1. In2GaAlO6 (P-6m2): revPBE+D3(BJ) lowest zone-centre optic mode frequency (negative when imaginary) 90.01 cm-1
2. strontium digallide (P6/mmm, No. 191), -0.8% uniaxial strain along [1-100]: r2SCAN lowest zone-centre optic mode frequency (negative when imaginary) 82.06 cm-1
3. Ti3CN2 (P-3m1, No. 164), +1.5% biaxial strain in the (0001) plane: r2SCAN lowest zone-centre optic mode frequency (negative when imaginary) 161.3 cm-1
4. NiC3P4 (I-42m): MACE-MPA-0 (machine-learned potential) lowest zone-centre optic mode frequency (negative when imaginary) 138.2 cm-1
5. In3P2Sb (I-4m2, No. 119): PBEsol lowest zone-centre optic mode frequency (negative when imaginary) 40.95 cm-1
6. B2 AuZn, +3% shear strain between [001] and [110]: PBE+D4 (remark: doubtful: the differences between the cells may be largely numerical noise or rounding) lowest zone-centre optic mode frequency (negative when imaginary) 151.9 cm-1
7. cubic BaTiO3 (Pm-3m), +0.75% shear strain between [110] and [001]: PET-OMAD-S (machine-learned potential) lowest zone-centre optic mode frequency (negative when imaginary) -192.9 cm-1
8. ordered TiNCl0.5Br0.5 (Pmm2, No. 25): PET-OMat-S+D3(BJ) (machine-learned potential) lowest zone-centre optic mode frequency (negative when imaginary) 77.65 cm-1
9. ordered Hf0.5Zr0.5S0.5Se1.5 (P3m1, No. 156): optB88-vdW lowest zone-centre optic mode frequency (negative when imaginary) 17.63 cm-1
10. TiNbRu2 (P4/mmm, No. 123): PBEsol lowest zone-centre optic mode frequency (negative when imaginary) 141.7 cm-1
11. RuNiCu2 (Cm, No. 8): PET-OMat-S (machine-learned potential) lowest zone-centre optic mode frequency (negative when imaginary) 104.8 cm-1
12. In2GaSb3 (Cm, No. 8): MACE-MPA-0 (machine-learned potential) lowest zone-centre optic mode frequency (negative when imaginary) 37.63 cm-1
13. GeBi2Te4, 2D slab, +1% biaxial strain in its plane: PET-OMAD-S (machine-learned potential) lowest zone-centre optic mode frequency (negative when imaginary) 29.32 cm-1
14. ordered Sc0.5Ga0.5N (R-3m, No. 166): SevenNet-0+D3(BJ) (machine-learned potential) lowest zone-centre optic mode frequency (negative when imaginary) 133.8 cm-1
15. TiMoCN (Cm, No. 8): SevenNet-0 (machine-learned potential) lowest zone-centre optic mode frequency (negative when imaginary) 56.79 cm-1
16. tetragonal LaOCl (P4/nmm): PBE lowest zone-centre optic mode frequency (negative when imaginary) 100.5 cm-1
17. gallium niobate (P-4m2, No. 115): MACE-MPA-0 (machine-learned potential) lowest zone-centre optic mode frequency (negative when imaginary) 77.15 cm-1
18. MgTe (P63mc): WC lowest zone-centre optic mode frequency (negative when imaginary) 19.19 cm-1
19. Mo4PtNi3 (P4/mmm, No. 123): PET-OMat-S (machine-learned potential) lowest zone-centre optic mode frequency (negative when imaginary) 110.2 cm-1
20. Ba3Sn2TiO9 (P4/mmm, No. 123): MACE-MPA-0 (machine-learned potential) lowest zone-centre optic mode frequency (negative when imaginary) -276.7 cm-1
21. cesium hexafluorosilicate (Fm-3m, No. 225), -1% uniaxial strain along [111]: r2SCAN+D3(BJ) lowest zone-centre optic mode frequency (negative when imaginary) 69.02 cm-1, average high-frequency dielectric constant 1.991, orientationally averaged refractive index in the long-wavelength limit 1.411, Δn (ne − no) 0.000; vs expt.: unstrained Cs2SiF6 (Fm-3m): refractive index = 1.39 (at 589.3 nm)
22. Sn2PbSi5 (P-42m, No. 111): SevenNet-0 (machine-learned potential) lowest zone-centre optic mode frequency (negative when imaginary) 55.47 cm-1
23. ordered Mg0.25Zn0.75O (Pmm2, No. 25), -2% biaxial strain in the (001) plane: rigid-ion Morse (force field) lowest zone-centre optic mode frequency (negative when imaginary) 84.48 cm-1
24. TaS2, sheet, +2.4% biaxial strain in its plane: PBE lowest zone-centre optic mode frequency (negative when imaginary) 203.9 cm-1
25. Ta2CS (R-3m, No. 166), -2.4% biaxial strain in the (10-10) plane: PET-OMAD-S (machine-learned potential) lowest zone-centre optic mode frequency (negative when imaginary) 145.0 cm-1
26. ordered PbS0.5Se0.5 (R-3m, No. 166): RPBE lowest zone-centre optic mode frequency (negative when imaginary) 40.79 cm-1
27. SnPb2S3 (Immm, No. 71): PBE lowest zone-centre optic mode frequency (negative when imaginary) -75.79 cm-1
28. moncheite (platinum ditelluride), -1.5% biaxial strain in the (10-10) plane, other dimensions held: PBEsol lowest zone-centre optic mode frequency (negative when imaginary) 108.2 cm-1
29. cubic barium stannate: PBE lowest zone-centre optic mode frequency (negative when imaginary) 116.5 cm-1
30. RuO2 (P42/mnm), +1% uniaxial strain along [001], other dimensions held: GFN1-xTB (tight binding) lowest zone-centre optic mode frequency (negative when imaginary) 144.1 cm-1
31. VPtSi (F-43m): PET-OMat-S (machine-learned potential) lowest zone-centre optic mode frequency (negative when imaginary) 231.5 cm-1
32. SrZrCO (P3m1, No. 156): MACE-MPA-0 (machine-learned potential) lowest zone-centre optic mode frequency (negative when imaginary) 91.19 cm-1